Within r2SCAN+U, rhombohedral Li2Mn3F12 [R-3] is found to have a volume of 10.8 Å3/atom. tetragonal FeCoPt2 [P4/mmm] was studied in GGA-PBE, where its volume equals 13.8 Å3/atom. Within r2SCAN meta-GGA, tetragonal FeU2N2 [I4/mmm] is found to have a volume of 14.5 Å3/atom. In the lab, K3Cu3P2 (R-3m) shows a volume of 23.53 Å³/atom (diffraction). rhombohedral K3Cu3P2 [R-3m] was studied in HSE06 hybrid DFT, where its volume equals 23.9 Å3/atom. Within r2SCAN meta-GGA, monoclinic CdAs2P2 [P2_1/c] is found to have a volume of 22.6 Å3/atom. monoclinic Ba3VO3(BO3) [P2_1] was studied in r2SCAN+U, where its volume equals 16.4 Å3/atom. Within GGA-PBE, hexagonal CaZrO2 [P6_3/mmc] is found to have a volume of 12.8 Å3/atom. Within r2SCAN meta-GGA, rhombohedral RhPSe [R3] is found to have a volume of 16.5 Å3/atom. LiSbSi2O6 [Cc] was studied in r2SCAN meta-GGA, where its volume equals 15.1 Å3/atom. tetragonal La2Ru2Cd [P4/mbm] was studied in r2SCAN meta-GGA, where its volume equals 23.5 Å3/atom. Mg2CdB2 [R-3m] was studied in r2SCAN meta-GGA, where its volume equals 14.1 Å3/atom. Experimentally, IrO2 (P42/mnm) has a volume of 10.68 Å³/atom (diffraction). rutile iridium oxide was studied in r2SCAN meta-GGA, where its volume equals 10.6 Å3/atom. When BaHB2O4(OH) (P2/c) is measured, the volume is 9.91 Å³/atom (293 K, diffraction). Within r2SCAN meta-GGA, triclinic BaHB2O4(OH) [P1] is found to have a volume of 10.7 Å3/atom. Within r2SCAN meta-GGA, RaAl2O4 [I-4] is found to have a volume of 16.7 Å3/atom. Pd2I2BrCl [P1] was studied in r2SCAN+rVV10, where its volume equals 27.9 Å3/atom. Within r2SCAN+rVV10, CsPbBr2Cl [Pnma] is found to have a volume of 37.7 Å3/atom. LiY3Mg3Al2 [P-62m] was studied in GGA-PBE, where its volume equals 24.0 Å3/atom. orthorhombic CuHgGaSe3 [C222_1] was studied in r2SCAN meta-GGA, where its volume equals 24.2 Å3/atom. Within r2SCAN meta-GGA, trigonal Au4In3Sn3 [P3m1] is found to have a volume of 23.6 Å3/atom. tetragonal BaAgO2 [P4/mmm] was studied in r2SCAN meta-GGA, where its volume equals 16.7 Å3/atom. Within r2SCAN+rVV10, orthorhombic CsRb2P [Cmcm] is found to have a volume of 36.0 Å3/atom. Within GGA-PBEsol, RuPSe [P21/c] is found to have a volume of 16.0 Å3/atom. When Co (Fm-3m) is measured, the volume is 11.13 Å³/atom (291 K, diffraction). Within r2SCAN meta-GGA, cubic cobalt [P4_132] is found to have a volume of 10.9 Å3/atom. cubic ZrTiCo2 [Fm-3m] was studied in GGA-PBE, where its volume equals 14.8 Å3/atom. Within r2SCAN+U, monoclinic Pt2CrO6 [P2_1/c] is found to have a volume of 10.4 Å3/atom. LiBaBi [P63/mmc] was studied in r2SCAN meta-GGA, where its volume equals 33.6 Å3/atom. Within r2SCAN+rVV10, tetragonal RbAlSe2 [I-4m2] is found to have a volume of 27.0 Å3/atom. As measured, Y3Au2 (P4/mbm) has a volume of 25.38 Å³/atom (293 K, diffraction). rhombohedral Y3Au2 [R-3] was studied in r2SCAN meta-GGA, where its volume equals 25.9 Å3/atom. Within r2SCAN+U, tetragonal Rb2MnBr4 [I4/mmm] is found to have a volume of 35.0 Å3/atom. K3Cu2Mn2F12 [C2/m] was studied in r2SCAN meta-GGA, where its volume equals 13.7 Å3/atom. orthorhombic europium diselenide [Fddd] was studied in r2SCAN+rVV10, where its volume equals 26.7 Å3/atom. Within r2SCAN meta-GGA, orthorhombic TiBi2 [Fddd] is found to have a volume of 24.3 Å3/atom.